DFT results

Compound & Symmetry & System & Method & Remark & Result & experiment \\
\hline
Hf2NbCN2 & I4mm & - & DFT-PBEsol & - & bulk modulus 284 GPa & - \\
Na$_2$BaSnCl$_6$ & #146 & cell parameters taken from Na$_2$SrSnCl$_6$ & PET-OMAD-S (machine-learned potential) & - & lowest optical phonon at the zone centre (negative if imaginary) 56.42 cm⁻¹ & - \\
BaCuGe & P63/mmc & - & r2SCAN+rVV10 & doubtful: it includes the strain energy of another functional's geometry & energy of formation -0.42 eV per atom & - \\
LaScSe$_2$ & #160 & cell parameters taken from YScSe$_2$ & DFT-r2SCAN & doubtful & Drude plasma energy (in the basal plane) 2.622 eV; Drude plasma energy (along c) 1.903 eV & - \\
Cd$_3$STe$_2$ & #44 & -2% (001) biaxial strain & rSCAN & - & calculated band gap 0.88 eV & - \\
TiNb2Si2 & P4/mbm & - & DFT-r2SCAN & - & resistivity at 300 K 27.9 μΩ cm & - \\
Hf$_3$C$_2$O & #164 & - & DFT-HSE06 & - & density of states within about 0.2 eV of the Fermi level 0.236 states/eV per atom & - \\
Fe$_2$Ni$_2$Al & #166 & - & PBEsol+SOC & - & net moment 1.15 μB per atom & - \\
Ta$_2$V$_2$CN & #156 & cell parameters taken from Ta$_2$Nb$_2$CN & DFT-PBEsol & - & resistivity times mean free path, ρλ (along c) 15.44 10⁻¹⁶ Ω m² & - \\
LaAuSO$_2$ & #4 & -1.2% (001) biaxial strain & DFT-HSE06 & - & lattice constant a 3.998 Å; lattice constant b 6.762 Å; lattice constant c 7.591 Å; density 6.601 g/cm³; mean distance to the nearest neighbour 2.128 Å; shortest distance from S to its first shell of neighbours 2.313 Å & - \\
BiSeO & I4/mmm & - & DFT-PBEsol & - & shear modulus (Hill average) 19.16 GPa; Young's modulus (Hill average) 53.11 GPa; elastic constant C11 131.8 GPa; elastic constant C12 78.77 GPa; elastic constant C13 43.15 GPa; elastic constant C33 114.0 GPa & - \\
Al3SbS4Se2 & Cm & - & DFT-PBEsol & - & transverse speed of sound in a polycrystal 2.052 km/s; elastic Debye temperature 230.9 K & - \\
MgAg2TiS4 & I-4 & - & DFT-HSE06 & - & calculated smallest direct gap 2.772 eV & - \\
AuMgBi & R-3m & - & DFT-PBEsol & - & energy of formation -0.30 eV per atom & - \\
PbGe$_8$Si$_3$ & #156 & 4 GPa & DFT-r2SCAN & - & volume 22.2 Å³ per atom & - \\
InSnF5 & Immm & -1.5% biaxial strain in the (001) plane & DFT-PBEsol & - & static permittivity 10.0 & - \\
Ta$_4$FeCo & #97 & [110]–[001] shear strain: +3% & EAM (force field) & - & energy relative to the unstrained cell 2.331 meV/atom; shear stress 1.634 GPa & - \\
Mg2SeTe & P4/mmm & - & WC & without LO-TO splitting & top optical phonon 251 cm⁻¹ & - \\
AgV4GaC2 & P-6m2 & - & r2SCAN+SOC & - & volume 12.1 Å³ per atom & - \\
MgZn$_2$O$_3$ & #139 & +2.25% (001) biaxial strain & DFT-PBEsol & - & calculated smallest direct gap 2.565 eV & MgZn2O3 (alloy, P63mc): band gap = 3.99 eV (film, optical transmission) \\
ordered In$_{0.25}$Al$_{0.25}$Ga$_{0.5}$Te$_{0.25}$Se$_{0.75}$ & #8 & (100) in-plane biaxial strain of +1.6%, no out-of-plane cell relaxation & PET-MAD-S 1.6+D3(BJ) (machine-learned potential) & - & energy relative to the unstrained cell 4.202 meV/atom; mean in-plane stress, positive in tension 1.506 GPa & - \\
SrMg$_2$O$_3$ & #71 & - & DFT-HSE06 & - & calculated band gap 4.98 eV & - \\
ScGeSbSe$_4$ & #160 & - & DFT (LDA) & - & energy of formation -0.75 eV per atom & - \\
Cs$_5$AuO$_2$Te & #123 & - & DFT-HSE06 & - & lattice constant a 5.999 Å; lattice constant c 9.830 Å; density 4.793 g/cm³; mean distance to the nearest neighbour 2.773 Å & - \\